Computed values

1. Sr3HoRhO6 (R-3c): r²SCAN E_f -2.84 eV per atom
2. rhombohedral Bi (R-3m), no spin: r²SCAN E_f 0.00 eV per atom
3. tetragonal Ti₅Mn₄Cu (P4/mmm): r²SCAN E_f -0.12 eV per atom
4. tetragonal Ba₂₄Sn₇O₃₆(CO₄) (I4̄m2): HSE06 E_f -2.33 eV per atom
5. orthorhombic NbVP (Pnma): r2SCAN+rVV10 E_f -1.01 eV per atom
6. BaGeO3 (P212121): r²SCAN E_f -2.49 eV per atom
7. tetragonal SrAl₃Si (I4mm): r²SCAN E_f -0.26 eV per atom
8. tetragonal ThMn₂Ge₂ (I4/mmm): r²SCAN E_f -0.60 eV per atom
9. monoclinic Zn₁₆W₇MoO₃₂ (C2): r2SCAN+U E_f -1.69 eV per atom
10. tetragonal VIr₂ (I4₁/amd): r²SCAN E_f -0.54 eV per atom
11. monoclinic FeTh₅Se₄ (C2/m), spin polarisation off: r²SCAN E_f -1.39 eV per atom
12. Sc2Ni2In (P4/mbm): r²SCAN E_f -0.53 eV per atom
13. La3Se4 (I-43d): r²SCAN E_f -2.30 eV per atom [experiment: formation enthalpy = -1340 kJ/mol (298 K)]
14. cubic In₃AlO₆ (Ia3̄): r2SCAN+rVV10 E_f -2.21 eV per atom
15. monoclinic Ba₁₆Cu₁₅InO₂₄ (Cm), spin polarisation off: r2SCANh E_f -1.85 eV per atom
16. orthorhombic BaCaTi₂O₆ (Amm2): HSE06 E_f -3.23 eV per atom
17. LiCuIn2Se4 (I-4): r²SCAN E_f -0.80 eV per atom
18. CdAs2 (I4122): HSE06+D3 E_f -0.07 eV per atom [experiment: formation enthalpy = -17.5 kJ/mol (tetragonal, 298 K)]
19. BaGa2B2O7 (Cmcm): r²SCAN E_f -2.57 eV per atom
20. orthorhombic Ni₂PtB (Cmcm): r²SCAN E_f -0.24 eV per atom
21. Er2FeOs3 (P63/mmc): r²SCAN E_f -0.35 eV per atom
22. B2 ScAl (Pm-3m): r²SCAN E_f -0.47 eV per atom
23. orthorhombic Hg₂ZnS₃ (Cmc2₁): r2SCAN+rVV10 E_f -0.45 eV per atom
24. Y4N2Se2S (C2/m): r²SCAN E_f -2.17 eV per atom
25. Cu2InAlSe4 (I-4): r²SCAN E_f -0.65 eV per atom
26. monoclinic KNaCdP₂O₇ (P2₁/c): r²SCAN E_f -2.29 eV per atom
27. monoclinic Sb₂(TeO₃)₃ (P2₁/c): HSE06 E_f -1.00 eV per atom
28. MnCuAl2 (I4/mmm): r²SCAN E_f -0.22 eV per atom
29. triclinic ZnTaO₃ (P1̄): HSE06 E_f -2.26 eV per atom
30. Ca2TaMoO6 (P21/m): HSE06 E_f -2.79 eV per atom
31. cubic WRu₇ (Fm3̄m): r²SCAN E_f 0.07 eV per atom
32. tetragonal EuIr₄In₂Ge₄ (I4̄2m): r²SCAN E_f -0.56 eV per atom